Within revPBE, Ag2ScAlO4 [P-3m1] is found to have an elastic stiffness coefficient c<sub>13</sub> of 61.53 GPa, an elastic stiffness coefficient c<sub>33</sub> of 351.9 GPa, an elastic stiffness coefficient c<sub>44</sub> of 12.62 GPa and a VRH Poisson's ratio of 0.352. hexagonal TaWCo<sub>4</sub> [P-6m2] was studied in GGA-PBEsol, where its mean atomic volume equals 12 Å³/atom. tetragonal ordered HgSe<sub>0.8</sub>Te<sub>0.2</sub> [I-4m2] (under uniaxial strain of +2% in the [001] direction) was studied in B3LYP, where its computed energy band gap equals 0.0 eV. tetragonal CuNi<sub>3</sub>Zn<sub>4</sub> [I4/mmm] ((001) plane strained biaxially by -0.8%) was studied in r²SCAN, where its lattice parameter along the a axis equals 5.266 Å, its lattice parameter c equals 6.796 Å, its theoretical density equals 8.832 g/cm³, its average nearest-neighbor distance equals 2.520 Å, its shortest Cu–neighbor distance in the first coordination shell equals 2.520 Å and its d<sub>max</sub> from Cu to its first coordination shell equals 2.633 Å. Within PET-MAD-S 1.6 (machine-learned potential), rhombohedral Mo<sub>2</sub>Nb<sub>3</sub>N<sub>5</sub> [R-3m] is found to have a G<sub>VRH</sub> of 42.61 GPa, a Young's modulus (Voigt–Reuss–Hill average) of 121.2 GPa, an elastic stiffness coefficient c<sub>11</sub> of 331.4 GPa, an elastic stiffness coefficient c<sub>12</sub> of 229.4 GPa, an elastic stiffness coefficient c<sub>13</sub> of 225.0 GPa and an elastic stiffness coefficient c<sub>33</sub> of 308.1 GPa. Within GLLB-SC, an isolated sheet of SbNbC<sub>2</sub> (uniaxial strain of +2.4% in the sheet plane, transverse to the shortest primitive vector, no Poisson relaxation) is found to have a m<sub>e</sub>* of 0.28 m_e. Within DFT-LDA, trigonal Pd3AgCoIn [P3m1, no. 156] is found to have a N(E) within ~0.2 eV of E<sub>F</sub> of 1.227 states/eV per atom, a spin polarization near the Fermi level of -71.93 % and a largest atomic spin magnetic moment of 1.840 μ_B. Within GGA-PBEsol, monoclinic SnSi<sub>5</sub> [P2<sub>1</sub>/m] is found to have a mean atomic volume of 22 Å³/atom. Within DFT-LDA, trigonal Ge<sub>2</sub>Y<sub>2</sub>Te<sub>5</sub> [P-3m1] (under uniaxial strain of -0.5% in the [1-100] direction) is found to have a mean atomic volume of 29 Å³/atom. tetragonal Y<sub>2</sub>Co<sub>2</sub>In [P4/mbm] was studied in GGA-PBE, where its formation energy equals -0.3 eV/atom. Within GGA-PBE, orthorhombic NbAlCoNi [Pmmm] (in the unit cell of NbRuCoNi) is found to have a computed energy band gap of 0.0 eV. trigonal ordered HfS<sub>1.75</sub>Se<sub>0.25</sub> [P3m1] was studied in r2SCAN+rVV10, where its hole effective mass (harmonic mean over directions) equals 0.733 m_e. Within revTPSS, tetragonal ordered Al<sub>0.2</sub>Ga<sub>0.8</sub>As [I-4] is found to have a mean atomic volume of 23 Å³/atom. calcite-type InBO3 [R-3c] (-0.5% biaxial strain in the (0001) plane) was studied in r2SCAN+rVV10, where its computed minimum direct band gap equals 4.065 eV. Measurements on GaTe0.5Se0.5 (alloy, monoclinic, C2/m) find a band gap of 1.8 eV (nanostructure, photoluminescence). rhombohedral ordered GaTe<sub>0.5</sub>Se<sub>0.5</sub> [R3m] (at 1 GPa) was studied in HSE06@PBE, where its computed energy band gap equals 0.7 eV. HfGeSi2O8 [Imm2] (+2% biaxial strain in the (001) plane) was studied in AM05, where its hole effective mass (harmonic mean over directions) equals 1.673 m_e. In experiments on unstrained WSe2 (2H, P63/mmc), the smallest direct gap is 1.73 eV. 2H-WSe<sub>2</sub> [P6<sub>3</sub>/mmc] (uniaxially strained by -3.6% along [0001], zero transverse strain) was studied in r²SCAN, where its computed minimum direct band gap equals 1.629 eV. tetragonal ordered Ge<sub>0.75</sub>Si<sub>0.25</sub> [P-4m2] ((100) plane strained biaxially by -3%, remaining dimensions unchanged) was studied in HSEsol (remark: doubtful: the step to a band edge, which was taken from another method's bands, may not hold here), where its computed energy band gap equals 0.6 eV. monoclinic ordered Mg<sub>0.625</sub>Zn<sub>0.375</sub>S<sub>0.5</sub>Se<sub>0.5</sub> [Cm] was studied in PET-MAD-S 1.6 (machine-learned potential), where its mean atomic volume equals 23 Å³/atom. Within GLLB-SC, trigonal ordered W<sub>0.5</sub>Mo<sub>0.5</sub>S<sub>0.5</sub>Se<sub>1.5</sub> [P3m1] is found to have a hole effective mass (harmonic mean over directions) of 0.874 m_e. cubic GdPtSb [F-43m] was studied in GGA-PBEsol, where its largest atomic spin magnetic moment equals 6.943 μ_B. orthorhombic GaY<sub>5</sub>N<sub>6</sub> [Amm2] was studied in r²SCAN, where its theoretical density equals 5.105 g/cm³, its average nearest-neighbor distance equals 2.215 Å, its lattice parameter along the a axis equals 4.873 Å, its unit-cell edge length b equals 3.884 Å, its lattice parameter c equals 20.57 Å and its mean Y-site bond distance (CN = 5) equals 2.350 Å. Within DFT-LDA, trigonal ordered CdS<sub>0.75</sub>Te<sub>0.25</sub> [P3m1] ((0001) plane strained biaxially by -3.6%) is found to have a mean atomic volume of 25 Å³/atom. When Fe (Im-3m) is measured, a = 2.86 Å (α, bcc, 293 K) and the density is 7.87 g/cm³ (α). Within GGA-PBE, bcc Fe [Im-3m] is found to have a lattice parameter along the a axis of 2.843 Å, a theoretical density of 8.073 g/cm³ and an average nearest-neighbor distance of 2.462 Å.